DFT results

Within GGA-PBEsol, YInSc2O6 in R32 is found to have an atomic volume of 12.3 Å3/atom.

Cr2PI in Pmn21 was studied in GGA-PBE, where its atomic volume equals 19.9 Å3/atom.

Ru4HgPb in P-6m2 was studied in GGA-PBEsol, where its atomic volume equals 16.2 Å3/atom.

Within PET-OMAD-S (machine-learned potential), ordered Ga0.5Al0.5As in P3m1 is found to have an atomic volume of 22.8 Å3/atom.

Within rigid-ion Morse (force field), Zr2GeSiO8 in I-4 (+2.4% uniaxial strain along [110]) is found to have an atomic volume of 10.3 Å3/atom.

Within CHGNet 0.3.0 (machine-learned potential), BaPbLaPO6 in F-43m ((001) biaxial strain, ε = +3%) is found to have an atomic volume of 14.5 Å3/atom.

Within r²SCAN, PbHgTe2 in R-3m is found to have an atomic volume of 31.4 Å3/atom.

Within GGA-PBEsol, CuPt-ordered InGaAs2 in R3m (+3% biaxial strain in the (0001) plane) is found to have an atomic volume of 26.6 Å3/atom.

In the lab, GeTe (Fm-3m) at ambient pressure shows a volume of 27.27 Å³/atom (diffraction). Within r²SCAN, α-germanium telluride in R3m (at a pressure of 2 GPa) is found to have an atomic volume of 26.2 Å3/atom.

Within GFN1-xTB (tight binding), InGaP2 in P3m1 is found to have an atomic volume of 24.1 Å3/atom.

In4Se3S in P-3m1 (P-3m1 order with 17% unlike pairs) was studied in PET-OMAD-S+D3(BJ) (machine-learned potential), where its atomic volume equals 26.8 Å3/atom.

HfMoN2 in P-6m2 was studied in PET-MAD-S 1.6 (machine-learned potential), where its atomic volume equals 12.6 Å3/atom.

Experiment gives SiO2 (P3121) at ambient pressure a volume of 12.58 Å³/atom (diffraction). Within Vashishta (force field), alpha-quartz silica (at a pressure of 20 GPa) is found to have an atomic volume of 9.0 Å3/atom.

In2Ga3ScN6 in P3m1 was studied in GGA-PBEsol, where its atomic volume equals 13.2 Å3/atom.

As measured, WO2 (P21/c) has a volume of 11.09 Å³/atom (diffraction). rutile tungsten dioxide in P42/mnm was studied in GGA-PBE, where its atomic volume equals 11.3 Å3/atom.

Experimentally, Pt2Sn3 (P63/mmc) has a volume of 21.08 Å³/atom (diffraction). Within GGA-PBEsol, Pt2Sn3 in P63/mmc is found to have an atomic volume of 21.4 Å3/atom.

Within GGA-PBE, ZrVN2 in P-3m1 (remark: doubtful) is found to have an atomic volume of 10.8 Å3/atom.

Within GFN1-xTB (tight binding), Ga3ScO6 in Cm is found to have an atomic volume of 10.8 Å3/atom.

HfZr3Si8 in Amm2 was studied in r²SCAN, where its atomic volume equals 16.6 Å3/atom.

In experiments on unstrained SnO2 (P42/mnm), the volume is 11.92 Å³/atom (diffraction). Within SevenNet-0 (machine-learned potential), cassiterite (tin dioxide) ((110) biaxial strain, ε = +2%) is found to have an atomic volume of 13.0 Å3/atom.

BaSrHf2O6 in P4/mmm (at 12 GPa) was studied in PET-MAD-S 1.6 (machine-learned potential), where its atomic volume equals 13.4 Å3/atom.

Within PET-OMAD-S (machine-learned potential), Pd3Cd3Bi2 in Pm is found to have an atomic volume of 20.1 Å3/atom.

Within WC, epsilon-cobalt monosilicide is found to have an atomic volume of 10.6 Å3/atom.

TiVMoC2 in R3m was studied in GGA-PBE, where its atomic volume equals 11.2 Å3/atom.